Simulation summary

Q: What does r2SCAN give for spinel Ni2GeO4 (at 16 GPa) (remark: without LO-TO splitting)?
A: The highest zone-center phonon frequency is 810 cm⁻¹.

Q: What does MACE-MPA-0 (machine-learned potential) give for BaNbP2O8 in No. 12 (+0.75% uniaxial strain along [100]) (remark: without LO-TO splitting)?
A: The highest zone-center phonon frequency is 1104 cm⁻¹.

Q: What does LDA give for MgSO4 in Cmcm (remark: without LO-TO splitting)?
A: The highest zone-center phonon frequency is 1244 cm⁻¹.
In the lab, MgSO4 (Pnma) shows a highest zone-centre phonon of 1256 cm⁻¹ (powder, Raman spectroscopy).

Q: What does PBEsol give for Cs3La3S3Te2Se in No. 8 (remark: without LO-TO splitting)?
A: The highest zone-center phonon frequency is 209 cm⁻¹.